- Cs2NaCoF6 (space group C2/m): r²SCAN+U vibrational Helmholtz energy A_vib at 50 K 38 meV per atom, vibrational Helmholtz energy A_vib at 100 K 34 meV per atom, vibrational Helmholtz energy A_vib at 200 K 16 meV per atom, vibrational Helmholtz energy A_vib at 298 K -12 meV per atom, vibrational Helmholtz energy A_vib at 600 K -139 meV per atom, vibrational Helmholtz energy A_vib at 1000 K -367 meV per atom
- AgInO(SeO4) (space group C2/c): r²SCAN with spin–orbit coupling (remark: The undoped crystal's own electrons and holes change the coefficient by 10 μV/K or more up to 10¹⁹ per cm³ at 900 K, and the second set's often at heavier doping and lower temperature too. Those values, of which some even have their sign reversed, hang on the gap, and on giving electrons and holes the same relaxation time. r2SCAN usually makes a gap too narrow. HSE06 gives these bands a gap of 2.26 eV) intrinsic carrier concentration at 600 K 4.2e+15 cm^-3, intrinsic carrier concentration at 900 K 2.6e+17 cm^-3
- Zn2Ge2AsP3 (space group C2): r2SCAN meta-GGA (remark: signs depend on the cell's orientation) ionic contribution to the clamped EO tensor element r12 0.39 pm/V, ionic contribution to the clamped EO tensor element r61 0.47 pm/V, ionic contribution to the clamped EO tensor element r32 -0.33 pm/V, ionic contribution to the clamped EO tensor element r43 -0.37 pm/V, ionic contribution to the clamped EO tensor element r41 -0.26 pm/V, ionic contribution to the clamped EO tensor element r52 -0.24 pm/V
- Pt2Sc2O7 (space group Fd-3m), temp. 600 K: r2SCAN meta-GGA wavenumber below which vibrational modes carry 50% of the heat current 56 cm⁻¹, wavenumber below which vibrational modes carry 90% of the heat current 130 cm⁻¹
- ordered Cd0.25Zn0.75S (space group P-43m): r2SCAN meta-GGA one-dimensional rms displacement of Cd atoms at 0 K 0.044 Å, one-dimensional rms displacement of Zn atoms at 0 K 0.048 Å, one-dimensional rms displacement of S atoms at 0 K 0.050 Å
- Li3LaBi2 (space group P-3m1): HSE06 with spin–orbit coupling intrinsic carrier concentration at room temperature 5.6e+19 cm^-3, intrinsic carrier concentration at 600 K 7.8e+19 cm^-3, intrinsic carrier concentration at 900 K 1.2e+20 cm^-3
- NiIn2S4 (space group Imma), at 600 K: r2SCAN meta-GGA wavenumber below which vibrational modes carry 50% of the heat current 38 cm⁻¹, wavenumber below which vibrational modes carry 90% of the heat current 101 cm⁻¹
- BaFe2Al9 (space group P6/mmm): r2SCAN meta-GGA pressure derivative of the highest mode frequency 8.3 cm-1/GPa, mode Grüneisen parameter γ(ω_max) 1.43, lowest Grüneisen parameter among modes from 50 cm-1 upward 1.0, bulk modulus of elasticity 79 GPa; vs lab value: bulk modulus 75 GPa (295 K, synchrotron powder XRD to 7 GPa)